Calculated properties

r2SCAN+rVV10 predicts that the cesium palladium selenide CsPdSe2 in C2/m, No. 12 has a formation energy of -0.8 eV per atom.
r²SCAN gives the potassium tantalum tungsten oxide KTaW2O9 in Cm, No. 8 a static dielectric constant of 38.
GGA-PBEsol predicts that the Ba-Au-Sn compound BaAuSn3 in P4/nmm, No. 129 has a logarithmic mean energy of the phonons that couple of 6.9 meV, a London penetration depth without defects of 56 nm, a coherence length without defects of 6736 nm and a product of λ and the phonons' mean square energy of 34 meV².
r²SCAN predicts that Ag3O4 in P21/c has a formation energy of -0.1 eV per atom.
QSGW with the vertex predicts that the barium cadmium oxide BaCdO2 in Cmcm, No. 63 has a band gap by QSGW with the vertex of 3.49 eV and a least direct gap by QSGW with the vertex of 3.79 eV.
r²SCAN predicts that Y3ThCoC3 in Imm2 has a magnetic moment of 0.0 μB per atom.
DD-r2SCANH with spin-orbit coupling predicts that the rubidium tantalum vanadium oxide Rb3Ta3V2O14 in P31m, No. 157 has an excess of the least direct gap over the band gap by DD-r2SCANH of 0.53 eV.
r²SCAN predicts that HfTiRu2 in P4/mmm has a density of 11.37 g/cm³, an energy above competing phases of 30 meV/atom, a cohesive energy of 6.73 eV/atom and a states at Fermi level of 0.19 per eV per atom.
optB86b-vdW predicts that NaNbBr2Cl6 in P-1, No. 2 has a density of 2.84 g/cm³ and an energy above competing phases of 47 meV/atom.
GGA-PBEsol predicts that Co2Rh2CuB2 in Cmmm has a phonon-limited resistivity at 300 K of 23 μΩ cm.
When Fe3Ge (P63/mmc) is measured, the volume is 12.21 Å³/atom (diffraction). GGA-PBE gives D03 Fe3Ge a volume of 12 Å³ per atom.
r²SCAN gives MgHgPb in F-43m a width of the hyperbolic range of photon energy of 0.00 eV, a chroma C* of 9, a lightness L* of 89, a redness a* of -7, a yellowness b* of 6 and a least plasma energy over polarisations of 4.71 eV.
r2SCAN+rVV10 predicts that the strontium lanthanum indium arsenide SrLaIn2As3 in P21/m, No. 11 has a formation energy of -1.1 eV per atom.
r²SCAN gives NaTaSi2O7·3H2O in P1, No. 1 (no spin) a volume of 10 Å³ per atom.
r²SCAN predicts that the lanthanum actinium gallium oxide LaAcGa2O6 in R32, No. 155 has a density of 8.27 g/cm³, an energy above competing phases of 6 meV/atom and a cohesive energy of 5.98 eV/atom.
r²SCAN gives PbAs2O6 in P-31m, No. 162 (temperature: 300) a lattice thermal conductivity in its best direction at 300 K by the Boltzmann equation in r2SCAN of 10.28 W/(m K), a lattice thermal conductivity in r2SCAN at 300 K in the worst direction of 3.39 W/(m K), a ratio of the lattice thermal conductivity in r2SCAN at 300 K in the best direction to that in the worst of 3.0, a mean lattice thermal conductivity with one isotope of each element at 300 K by the Boltzmann equation in r2SCAN of 8.00 W/(m K), a mean width of the phonons, as a share of their frequency, in r2SCAN at 300 K of 1.3 % and a share of the lattice thermal conductivity that is tunnelling between modes at 300 K by the Boltzmann equation in r2SCAN of 3 %.
r²SCAN gives the Mg-Ir-Sn compound MgIrSn4 in P4/nbm, No. 125 a magnetic moment of 0.0 μB per atom.
When BaC2 (tetragonal, I4/mmm) is measured, the density is 3.895 g/cm³ (X-ray). r2SCAN+rVV10 gives the barium carbide BaC2 in R-3m, No. 166 a density of 3.80 g/cm³ and a cohesive energy of 5.95 eV/atom.
HSE predicts that the sodium lead bismuth oxide NaPb2BiO6 in R3, No. 146 has a computed least direct gap of 2.12 eV.
a learned potential, quasi-harmonic to first order, on a structure that the potential relaxed and DFT didn't predicts that BaCu2Ge2O7 in Pnma has a thermal expansion along c at 300 K by a learned potential of 10.2 10⁻⁶/K.
Boltzmann equation in PET-MAD, on a structure that the potential relaxed and DFT didn't gives CsInBr2F2 in P4/mmm, No. 123 (temperature: 300) a mean lattice thermal conductivity at 300 K by the Boltzmann equation in a learned potential of 1.99 W/(m K), a lattice thermal conductivity in its best direction at 300 K by the Boltzmann equation in a learned potential of 2.44 W/(m K), a lattice thermal conductivity in its worst direction at 300 K by the Boltzmann equation in a learned potential of 1.09 W/(m K), a ratio of the best direction's lattice thermal conductivity to the worst's at 300 K by the Boltzmann equation in a learned potential of 2.24, a mean lattice thermal conductivity with one isotope of each element at 300 K by the Boltzmann equation in a learned potential of 2.00 W/(m K) and a mean width of the phonons, as a share of their frequency, at 300 K by the Boltzmann equation in a learned potential of 3.5 %.
PBEsol, Reuss's bound at 300 K gives NaMgTlPb in F-43m a Reuss bulk modulus at 300 K by PBEsol of 29 GPa.
an optimally tuned hybrid (PBE-based, with a spin-orbit correction) gives defect chalcopyrite ZnGa2Se4 in I-4, No. 82 a computed excess of the least direct gap over the band gap, by the optimally tuned hybrid of 0.00 eV.
r²SCAN gives Nb5B8F2 in Immm a formation energy of -1.1 eV per atom.